germanium tetrafluoride (I-43m, cubic) by r2SCAN+rVV10 => theoretical band gap 6.14 eV
UPt2Si2 (P4/nmm, tetragonal) by PBEsol => volume 16.9 Å³/atom; vs experimental value: volume 17.07 Å³/atom (diffraction)
NaIrIn2 (Cmcm, orthorhombic) by r²SCAN => theoretical band gap 0.00 eV
Tl2ReI6 (Fm-3m, cubic) by r2SCAN+rVV10 => formation energy -0.34 eV/atom
Rb3Lu3Te2S4 (P-3m1, trigonal) by r2SCAN+rVV10 => volume 28.8 Å³/atom
Ba2CoAs2 (C2/m, monoclinic) by r²SCAN => formation energy -0.93 eV/atom
CrFeNi2 (I4/mmm, tetragonal) by r²SCAN => net magnetic moment 0.00 μB/atom
LiTaSiO5 (C2/c, monoclinic) by r²SCAN => net magnetic moment 0.00 μB/atom
AlNbO4 (F-43m) by PBE => theoretical least direct gap 5.09 eV
CsSbB2O6 (Cc, monoclinic) by HSE06 => theoretical band gap 4.79 eV
CsNiO (Cmcm) by r²SCAN => theoretical band gap 0.45 eV
RbPd2Tl (Cmmm, orthorhombic) by r²SCAN => density 6.83 g/cm³, energy above competing phases 27 meV/atom, cohesive energy 2.93 eV/atom, states at Fermi level 0.38 per eV per atom
Ba2GdUO6 (Fm-3m, cubic) by r²SCAN => volume 17.1 Å³/atom
Co5Pt (P-62m), double counting: fixed, kelvin: 600 by PBEsol+DMFT at 600 K with a fixed double counting, paramagnetic => paramagnet's gap by DMFT 0.0 eV, mass enhancement by DMFT 2.2, electronic heat capacity coefficient γ by DMFT, per formula unit 96.9 mJ/(mol K²), paramagnet's largest lasting local moment along one axis by DMFT 0.9 μB, largest instantaneous local moment along one axis by DMFT 1.67 μB
Na3SrBiO5 (P-1, triclinic) by r²SCAN => density 5.18 g/cm³, energy above competing phases 10 meV/atom, cohesive energy 3.96 eV/atom
Li3Ni6BeB2 (R-3m, rhombohedral) by r²SCAN => bulk modulus 105 GPa